Simulation summary

Crystal; Symmetry; System; Theory; Remark; Result; expt.
LaAlSe2; #4; -; PET-MAD-S 1.6 (machine-learned potential); -; lowest optical phonon at the zone centre (negative if imaginary) 75.41 cm⁻¹; -
6H-silicon carbide; -; biaxially strained by +2% in the (11-20) plane; DFT-r2SCAN; -; static permittivity 10.1; unstrained SiC (6H, P63mc): static permittivity = 9.7
CoPdPt2Ni4Ge2Si2; #107; -; MACE-MPA-0 (machine-learned potential); -; energy of formation -0.44 eV/atom; -
Nb3Ru4Cu; #139; -; DFT-r2SCAN; -; volume 15.0 Å³/atom; -
AgIn2Sn; #8; -; PET-OMAD-S (machine-learned potential); -; lowest optical phonon at the zone centre (negative if imaginary) 25.43 cm⁻¹; -
Sr2Au2SSeF2; #99; -; DFT-PBEsol; -; lowest optical phonon at the zone centre (negative if imaginary) -102.3 cm⁻¹; -
AgMgSbO4; #82; -; DFT-r2SCAN; without LO-TO splitting; top optical phonon 766 cm-1; -
HfZrGe2As2; #99; -; DFT-HSE06; without LO-TO splitting; top optical phonon 235 cm-1; -
InGaAl2N4; I-4; +3% biaxial strain in the (001) plane; DFT-PBEsol; without LO-TO splitting; top optical phonon 686 cm-1; -
vanadium diselenide (VSe2); #160; external pressure of 3 GPa; DFT-r2SCAN; -; net moment 0.32 μB/atom; -
Sc3In3Al2N8; P2/m; -; DFT (LDA); doubtful: it includes the strain energy of another functional's geometry; energy of formation -1.16 eV/atom; -
InAl3Sb2As2; #8; -; DFT-HSE06; -; calculated band gap 0.65 eV; -
CaBi2O6; #162; biaxially strained by +0.5% in the (0001) plane; BLYP+D3(BJ); doubtful: it relaxed to a cell whose proportions differ from the given one's by over 8%; lowest optical phonon at the zone centre (negative if imaginary) 47.16 cm⁻¹; -
BaPdGe3; #107; external pressure of 0.5 GPa; DFT-HSE06; -; lowest optical phonon at the zone centre (negative if imaginary) 99.33 cm⁻¹; -
Ca2HfVSb4; #10; in the Ca2HfZrSb4 lattice; DFT-HSE06; -; net moment 0.23 μB/atom; -
CoCu2In2; #156; external pressure of 4 GPa; DFT-r2SCAN; doubtful; net moment 0.28 μB/atom; -
Ba3Lu4O9; R3; -; DFT-r2SCAN; -; "lattice constant a 5.999 Å; lattice constant c 24.87 Å; density 8.071 g/cm³; mean distance to the nearest neighbour 2.270 Å"; a = 6.03, c = 24.753 Å
Li2BaI4; #12; -; DFT-PBEsol; -; energy of formation -1.60 eV/atom; -
L12 FePd3; -; external pressure of 10 GPa; DFT-r2SCAN; without LO-TO splitting; top optical phonon 244 cm-1; -
Pt3VSe2Te6; P3m1; -; PBEsol+DMFT; -; "largest lasting moment of a d shell in the paramagnet 0.987 μB; largest instantaneous moment of a d shell 2.132 μB; mass enhancement of the quasiparticles 1.438"; -
Ca2Zn2SiGa; #187; -; SG4; -; energy of formation -0.40 eV/atom; -
In3Al2Bi2; #12; -; DFT-PBEsol; -; mean distance from the Al site to its 6 nearest neighbours 2.885 Å; -
AlN; F-43m; +3% biaxial strain in the (001) plane; HSE06+BSE; -; refractive index at 589 nm with excitons 2.305; unstrained AlN (wurtzite, P63mc): refractive index = 2.15 (300 K, infrared)
La2YLuPSbBi2; Pm; -; r2SCAN+SOC; -; "density of states within about 0.4 eV of the Fermi level 0.190 states/eV per atom; energy of mixing from La2Y2PSbBi2 and La2Lu2PSbBi2 in the P2/m structure -1.356 meV/atom"; -